Computed values

crystal	symmetry	method	longitudinal speed of sound [km/s]	transverse speed of sound [km/s]	Debye temperature [K]	measured
Mg3Cd	P63/mmc	PBE	4.37	2.39	283	Debye temperature = 290 K
half-Heusler LuPtBi	No. 216	r²SCAN+rVV10	3.58	1.90	219	Debye temperature = 190 K (cubic half-Heusler, calorimetric, specific heat)